Simulation summary

Within DFT (LDA), boron nitride [P-6m2, no. 187] is found to have a B0 of 146 GPa. Experiment gives BN (4-coordinate) a bulk modulus of 369 GPa.
Within SevenNet-l3i5 (machine-learned potential), ScCuTe2 [P3m1, no. 156] is found to have a B0 of 57 GPa.
SiGe [P63/mmc, no. 194] was studied in MACE-MPA-0 (machine-learned potential), where its B0 equals 77 GPa.
Within DFT-PBEsol, K2BaMgP2O8 [P-3m1, no. 164] is found to have a B0 of 82 GPa.
Within PET-MAD-S 1.6 (machine-learned potential), Ti2NbN3 [C2/m, no. 12] is found to have a B0 of 259 GPa.
GaInAsBi [R3m, no. 160] was studied in DFT (LDA), where its B0 equals 51 GPa.
TiTa6 [R-3, no. 148] was studied in PET-OMat-S (machine-learned potential), where its B0 equals 176 GPa.
Within PET-OMat-S (machine-learned potential), Mg3S2Se [I-4m2, no. 119] is found to have a B0 of 50 GPa.
Ga2AlN3 [P3m1, no. 156] was studied in MACE-MPA-0+D3(BJ) (machine-learned potential), where its B0 equals 172 GPa.
Pd3Ag3Sn2 [Pmm2, no. 25] was studied in MACE-MPA-0 (machine-learned potential), where its B0 equals 94 GPa.
Within DFT-PBE, palladium is found to have a B0 of 168 GPa. In experiments on it, the bulk modulus is 181 GPa.
Hf2SeTe3 [P3m1, no. 156] was studied in rVV10, where its B0 equals 33 GPa.